When Mo1 Sc2 Si2 (P4/mbm) is calculated with DFT-r2SCAN, the atomic volume is 17.2 Å^3/atom.
We ran r²SCAN+U on Na3Fe5O9 (C2/c) and found that its atomic volume is 12.6 Å^3/atom. When Na3Fe5O9 (C2/c) is measured, the volume is 12.59 Å³/atom (diffraction).
When Pt1 Tl1 (P6_3/mmc) is calculated with DFT-r2SCAN, the atomic volume is 21.8 Å^3/atom.
When Ge8 Se1 Te7 (R3m) is calculated with r²SCAN+rVV10, the atomic volume is 26.8 Å^3/atom.
We ran DFT-r2SCAN on Al1 N3 Zr4 (P6_3/mmc) and found that its atomic volume is 14.2 Å^3/atom.
We ran DFT-r2SCAN on ZnPtO2 (Pmmm) and found that its atomic volume is 12.5 Å^3/atom.
We ran DFT-r2SCAN on Br6 Mg1 Pd1 (P-31c) and found that its atomic volume is 28.8 Å^3/atom.
When Ca3Sc9O16 (Pm) is calculated with DFT-r2SCAN, the atomic volume is 11.6 Å^3/atom.
We ran DFT-r2SCAN on ZrGa4 (P4/mmm) and found that its atomic volume is 17.6 Å^3/atom.
We ran DFT-r2SCAN on Ba4NiO5 (I4/m) (no spin) and found that its atomic volume is 18.4 Å^3/atom.
We ran DFT-r2SCAN on S2 Sc1 (P-1) and found that its atomic volume is 20.2 Å^3/atom.
When Cs1 Mo4 N5 (P4/mmm) is calculated with DFT-r2SCAN, the atomic volume is 15.0 Å^3/atom.